Calculated properties

HfTiTa₂Si₈ (space group Pm), biaxial ε∥ = -1.2%, (001) plane by PBE -> volume 15.0 Å3/atom
TaW₄Mo₃ (space group Cmmm) by PBEsol -> volume 15.8 Å3/atom
Ni₃AgCu₂Sn₂ (space group Cmmm), biaxial ε∥ = +1.6%, (100) plane by PET-OMat-S (machine-learned potential) -> volume 14.5 Å3/atom
KLiO (space group I4/mmm) by PET-OMAD-S (machine-learned potential) -> volume 19.5 Å3/atom
LuYAl2O6 (space group Imm2) by PBEsol -> volume 10.0 Å3/atom
SrZrO₃ (space group Imma), biaxial ε∥ = -0.8%, (001) plane by PBE -> volume 14.0 Å3/atom [experimental value: unstrained SrZrO3 (Pnma): volume 13.79 Å³/atom (diffraction)]
KLaSn₂O₆ (space group P4/mmm), biaxial ε∥ = +2.4%, (001) plane by PET-OMat-S (machine-learned potential) -> volume 14.4 Å3/atom
WPtSi (space group Cmcm) by MACE-MPA-0 (machine-learned potential) (remark: doubtful: it relaxed to a cell whose proportions differ from the given one's by over 8%) -> volume 15.0 Å3/atom
Cu3S2Se (space group P3m1) by PET-MAD-S 1.6 (machine-learned potential) -> volume 18.1 Å3/atom
ZnCl2 (space group R-3m) by optB88-vdW -> volume 21.5 Å3/atom [experimental value: ZnCl2 (P21/c): volume 25.10 Å³/atom (diffraction)]
dyscrasite (Ag₃Sb) (space group Pmm2), +1.6% axial strain in the [100] direction by r2SCAN -> volume 19.7 Å3/atom [experimental value: unstrained Ag3Sb (Pmm2): volume 18.93 Å³/atom (diffraction)]
PtTi (space group P4/mmm) by PBE -> volume 15.9 Å3/atom [experimental value: PtTi (Pm-3m): volume 16.26 Å³/atom (diffraction)]
InGaPSb (space group P3m1), +2.4% biaxial strain in the (0001) plane by PBE -> volume 29.2 Å3/atom
NaAgF₂ (space group P4/mmm) by PET-MAD-S 1.6 (machine-learned potential) -> volume 14.0 Å3/atom
Ag₂P₂S₃Te₃ (space group Cm) by PBEsol -> volume 23.6 Å3/atom
stannite-type Cu₂HgGeS₄, biaxial ε∥ = +2.25%, (001) plane by LDA -> volume 19.5 Å3/atom [experimental value: unstrained Cu2HgGeS4 (I-42m): volume 19.84 Å³/atom (diffraction)]